Simulation summary

With optB88-vdW, we obtain for TaRu5Si4 (P4/mmm) a volume of 13.4 Å³ per atom. Calculations on BeZn3Te4 (P-43m, #215) with SevenNet-l3i5 (machine-learned potential) yield a volume of 28.0 Å³ per atom. With PBEsol, we obtain for Cs2Rb2BeAsP (R3m, #160) a volume of 38.3 Å³ per atom. Calculations on titanium aluminide (Cmcm, #63) with HSEsol yield a volume of 15.9 Å³ per atom. With PBEsol, we obtain for AlCo2Ni (P4/mmm, #123) a volume of 11.0 Å³ per atom. In the lab, Ti3Ag (P4/mmm) shows a volume of 17.31 Å³/atom (diffraction). With PET-OMat-S (machine-learned potential), we obtain for Ti3Ag (Pm-3n, #223) a volume of 17.0 Å³ per atom. With GFN1-xTB (tight binding), we obtain for Ag4LiI5 (R-3m, #166) a volume of 28.3 Å³ per atom. With TM, we obtain for WCrMo (Fmm2, #42) a volume of 14.3 Å³ per atom.